## Cu2PbO2 (C2/c)
DFT (PBE) results
volume: 15.8 Å³/atom
measured: volume = 15.08 Å³/atom (diffraction)

## Cd8Se3Te5 (Pm), -3.6% uniaxial strain along [010]
DFT-LDA results
remark: doubtful: the gap is so narrow that the bands may be crossed or inverted
computed bandgap: 0.02 eV

## TaNbCN (R-3m), R-3m order with 12% unlike pairs
DFT-LDA results
remark: doubtful: it includes the strain energy of another functional's geometry
ΔH_f: -1.18 eV atom⁻¹

## Mo3Si5C8 (P3m1, #156), (0001)-plane biaxial strain: -0.75%
rSCAN results
computed bandgap: 0.00 eV

## CuInSi (I4mm, #107)
rev-vdW-DF2 results
ρ: 6.552 g cm⁻³
mean nearest-neighbour distance: 2.665 Å
unit-cell parameter a: 2.998 Å
unit-cell parameter c: 11.65 Å
average distance from the Si site to its 13 nearest neighbors: 2.946 Å

## CuPdSn (I4/mmm, #139)
PET-OMat-S (machine-learned potential) results
incompressibility: 103 GPa

## V2NbMo2C5 (I4/mmm, #139)
PET-MAD-S 1.6 (machine-learned potential) results
volume: 10.1 Å³/atom

## Na2FeP2O7 (P-42_1m, #113)
PBE+U results
unit-cell parameter a: 8.016 Å
unit-cell parameter c: 5.108 Å

## PtNi3SiGe3 (Pm, #6)
SevenNet-l3i5 (machine-learned potential) results
minimum optical phonon frequency ω_min at the Γ point (imaginary modes negative): 85.75 cm-1

## Cs2ZnBr4 (Pnma, #62), +1% uniaxial strain parallel to [010]
r2SCAN meta-GGA results
harmonic mean of the directional hole effective masses: 1.160 mₑ

## WNi2Al (Fm-3m, #225), with the lattice vectors of TiNi2Al
revPBE results
electronic DOS in a window of about ±0.2 eV centered on the Fermi energy: 0.660 states/eV per atom
mean Fermi speed: 3.850 10⁵ m/s
highest spin magnetic moment among all atomic sites: 0.000 Bohr magnetons

## ordered In0.4Al0.6P0.4As0.6 (Imm2, #44)
HSE06 hybrid DFT results
computed bandgap: 2.08 eV